Computed values

crystal; symmetry; case; theory; volume per atom [Å^3/atom]; observed
double perovskite Ba2ZnWO6; -; +1.2% (110) biaxial strain; GGA-PBEsol; 13.4; unstrained Ba2ZnWO6 (Fm-3m): volume = 13.37 Å³/atom (diffraction)
Pb1 S2 Zn1; R-3m, No. 166; -; PET-OMat-S (machine-learned potential); 21.4; -
Nb1 P2; C2/m, No. 12; -; HSE; 15.7; -
Cr1 F6 Rb1; R-3, No. 148; -; GGA-PBEsol; 15.5; -
beta-BiTaO4; -; -; WC; 13.4; BiTaO4 (Pnna): volume = 13.72 Å³/atom (diffraction)
Au1 Pd2 Sn2; P3m1, No. 156; -; r²SCAN+SOC; 19.5; -
Cd1 Hg2 Se2 Te1; Cmc21, No. 36; -; GGA-PBEsol; 30.5; -
galena (PbS); -; -; GGA-PBEsol; 25.6; volume = 26.06 Å³/atom (250 K, diffraction)
Cd2 Sb2 Yb1; P-3m1, No. 164; -; MACE-MPA-0 (machine-learned potential); 29.0; -
Ba2 Bi1 Li2 Sb1; P-6m2, No. 187; -; rVV10; 33.0; -
Mg2Cd2STe3; Cm; -; HSEsol; 30.7; -
Cd3 S2 Se1; Cmc21, No. 36; -; GGA-PBEsol; 25.8; -
Ge1 Si2; P3m1, No. 156; uniaxial strain ∥ [0001]: +1.2%; PET-OMat-S (machine-learned potential); 21.6; -
ordered PbS0.6Se0.4; C2/m, No. 12; -; GGA-PBEsol; 26.8; -
C1 Ti1 Zr1; P-62m, No. 189; -; SCAN+rVV10; 13.2; -
Ga5 Ir1 La1; P4/mmm, No. 123; -; GGA-PBEsol; 19.0; -
Au1 Ni1 Te1; P4/nmm, No. 129; -; GGA-PBEsol; 18.0; -
Ag1 Cs1 Mg1 Te2; I-4m2, No. 119; -; GGA-PBEsol; 32.2; -
Ag1 Sc1 Te2; P-3m1, No. 164; -; PET-OMat-S (machine-learned potential); 26.6; -
Ba1 La1 Te2; R-3m, No. 166; -1% (0001) biaxial strain; GGA-PBEsol; 36.1; -
HfNbP2; R3m; -; MACE-MPA-0 (machine-learned potential); 16.7; -
Cl1 Sb1 Sr4 Te2; I4/mmm, No. 139; -1.2% (100) biaxial strain; SevenNet-0+D3(BJ) (machine-learned potential); 34.7; -
As1 P1 S3; Pc, No. 7; -; r²SCAN+D3(BJ)-ATM; 23.4; -
As1 Rh1 Se1; P213, No. 198; -; r²SCAN; 17.7; -